How well do first-principles methods describe C20H12Cl4N2O2 (P-1)?

### Volume
| source | value | notes |
|---|---|---|
| r²SCAN+rVV10 | 11.36 Å³/atom | calculated |
| experiment | 12.06 Å³/atom | 174 K, diffraction |